Simulation summary

formula, symmetry, case, theory, remark, highest phonon wavenumber at q = 0 (without LO–TO splitting) [cm-1], measured
B2PSb, No. 156, -, DFT-PBE, without LO-TO splitting, 733, -
θ-CuGa2, P4/mmm, -1.5% biaxial strain in the (001) plane, DFT-r2SCAN, without LO-TO splitting, 249, -
CsLiS, No. 194, -, PET-OMAD-S+D3(BJ) (machine-learned potential), without LO-TO splitting, 397, -
TaS2, -, sheet, DFT-PBE, without LO-TO splitting, 388, -
RuSi2, Fm-3m, on the lattice of CoSi2, DFT-PBE, without LO-TO splitting, 382, -
wurtzite beryllium oxide, No. 186, -, DFT-PBEsol, without LO-TO splitting, 871, "highest zone-centre phonon = 1097 cm⁻¹ (bromellite, Raman)"
ordered PbS0.75Se0.25, No. 6, -, DFT-PBEsol, without LO-TO splitting, 115, -
GaAlSbBi, No. 25, -, PET-MAD-S 1.6 (machine-learned potential), without LO-TO splitting, 312, -
wurtzite AlAs, P63mc, +3% biaxial strain in the (0001) plane, GFN1-xTB (tight binding), without LO-TO splitting, 333, "unstrained AlAs (zinc blende, F-43m): highest zone-centre phonon = 363 cm⁻¹ (Raman)"
H2FeO2, -, "free-standing 2D crystal, +0.5% in-plane biaxial strain", MACE-MPA-0 (machine-learned potential), without LO-TO splitting, 3793, -
HfW, Cmmm, -, DFT-r2SCAN, without LO-TO splitting, 155, -
Ce3ZrO8, No. 123, -, PBE+U, without LO-TO splitting, 600, -